[r2SCAN] δ′-NbN (P63/mmc), -1% biaxial strain in the (0001) plane: V/N = 10 Å3/atom [observed: unstrained NbN (P63/mmc): volume 10.55 Å³/atom (diffraction)]